First-principles data

| compound | space group | system | theory | remark | result | measured |
|---|---|---|---|---|---|---|
| NiCuSn2 | Pmma | - | LAK | doubtful: it includes the strain energy of another functional's geometry | formation energy 0.07 eV per atom | - |
| ZrMoN₂ | P-6m2 | (0001) plane strained biaxially by +0.5% | PBE | - | density of states within about 0.2 eV of the Fermi level 0.537 states/eV per atom; mean Fermi velocity 2.714 10⁵ m/s | - |
| molybdenum(IV) selenide | - | nanosheet, with the lattice vectors of MoS₂ | SCAN | - | ionization potential 5.37 eV | - |
| TiSnWSe₆ | Cm | - | LDA | - | density of states within about 0.2 eV of the Fermi level 0.424 states/eV per atom | - |
| FeCo₂Pt₂ | I4/mmm | - | PBE | - | volume 13.1 Å³ per atom | - |
| germanium oxide | I-4m2 | - | PBE | - | volume 17.8 Å³ per atom | GeO2 (P42/mnm): volume = 9.22 Å³/atom (diffraction) |
| SrCd | R-3m | - | PBEsol | doubtful | lattice constant c 12.69 Å | - |
| PdNiGeSi | Pmn2₁ | (001) plane strained biaxially by +1.5% | PBE | - | volume 14.7 Å³ per atom | - |
| Ge2V2Te5 | P-3m1 | P-3m1 order with 0% unlike pairs | PBEsol | doubtful: it includes the strain energy of another functional's geometry | energy relative to the P-3m1 order with 29% unlike pairs 37.55 meV/atom | - |
| SnGe₂N₄ | Imma | (001) plane strained biaxially by +2% | r2SCAN+rVV10 | - | calculated smallest direct gap 0.917 eV | - |
| W₃NbS₇Se | P3m1 | - | PBE+D3(BJ) | - | formation energy -0.96 eV per atom | - |
| SrN2 | I4/mmm | - | r²SCAN | - | lowest optical phonon at the zone centre (negative if imaginary) 247.8 cm⁻¹ | - |
| MoCoNi₂ | Pmmm | with the lattice vectors of MnCoNi₂ | rev-vdW-DF2 | - | density of states within about 0.4 eV of the Fermi level 1.281 states/eV per atom; largest spin moment on one atom 0.518 μB | - |
| Ti₂ReMoS₈ | P3m1 | [11-20], [1-100] shear strain component = +6.75% | PBE+D3(BJ) | - | mean distance to the nearest neighbour 2.387 Å; shortest distance from Mo to its first shell of neighbours 2.389 Å; longest distance from Mo to its first shell of neighbours 2.451 Å | - |
| TaSbO5 | Pmc21 | - | PET-MAD-S 1.6 (machine-learned potential) | - | lowest optical phonon at the zone centre (negative if imaginary) 36.10 cm⁻¹ | - |
| Al2PAs | P-4m2 | - | PET-OMat-S (machine-learned potential) | - | volume 22.2 Å³ per atom | - |
| Pt₄GeSi | P-6m2 | - | r2SCAN+rVV10 | - | density of states within about 0.2 eV of the Fermi level 0.400 states/eV per atom | - |
| RuNbO₄ | Cmmm | 5 GPa | PBE | - | net magnetic moment 0.10 μB per atom | - |
| NiFe | C2/m | +1.6% uniaxial deformation along [001] | revTPSS | - | calculated band gap 0.00 eV | - |
| MnP-type NiSi | Pnma | +2% biaxial strain in the (001) plane | PBE | - | longest distance from Si to its first shell of neighbours 2.722 Å; strain normal to the (001) plane -1.769 % | - |
| Li5FeSi2O8 | C2 | - | PBE+U | - | lattice constant a 7.380 Å; lattice constant b 7.486 Å; lattice constant c 6.276 Å; β of the conventional cell 90.40 ° | - |
| Pd₄SiGe₃ | I4mm | -0.8% uniaxial deformation along [100] | PBE+rVV10L | - | density of states within about 0.2 eV of the Fermi level 0.260 states/eV per atom; energy relative to the unstrained cell 0.617 meV/atom; uniaxial stress, positive in tension -1.572 GPa | - |
| Fe₇Co | Immm | (001) plane strained biaxially by +1% | PBEsol | - | lattice constant a 2.826 Å; lattice constant b 3.987 Å; lattice constant c 15.71 Å; density 8.437 g/cm³; mean distance to the nearest neighbour 2.415 Å; shortest distance from Fe to its first shell of neighbours 2.413 Å | - |
| rock-salt silver(I) chloride | - | with the lattice vectors of AgBr | PBEsol | - | mean distance to the nearest neighbour 2.834 Å; mean distance from the Cl site to its 6 nearest neighbours 2.834 Å | - |
| MoVS₄ | - | nanosheet, with the lattice vectors of HfVS₄ | PBEsol | - | mean distance to the nearest neighbour 2.400 Å; height between the outermost atoms 2.854 Å; mean distance from the Mo site to its 6 nearest neighbours 2.439 Å | - |
| CdHgI₄ | P-4m2 | - | r2SCANh | - | calculated smallest direct gap 2.439 eV | - |
| cubic boron monoarsenide | - | (001) biaxial strain, ε∥ = +1%, ε⊥ = 0 | HSE06@PBE | - | calculated band gap 1.72 eV | unstrained BAs (zincblende, F-43m): band gap = 1.83 eV (single crystal, UV-Vis transmission) |
| Y₂Fe₂O₃S₃ | P-4m2 | - | PBEsol | - | formation energy -1.59 eV per atom | - |
| HfWN₂ | P-6m2 | - | PET-OMAD-S (machine-learned potential) | - | shear modulus (Hill average) 132.1 GPa; Young's modulus (Hill average) 344.1 GPa; elastic constant C11 460.0 GPa; elastic constant C12 204.6 GPa; elastic constant C13 216.7 GPa; elastic constant C33 423.4 GPa | - |
| 1T-HfS2 | P-3m1 | +3% biaxial strain in the (0001) plane | LDA | - | volume 21.9 Å³ per atom | - |
| tetragonal SRO327 | - | -1.5% uniaxial deformation along [110] | PBEsol | doubtful | largest spin moment on one atom 0.611 μB; energy relative to the unstrained cell -0.996 meV/atom | - |
| Mg₂HfTiO₆ | I4/m | - | PBEsol | without LO-TO splitting | highest zone-center phonon frequency 900 cm⁻¹ | - |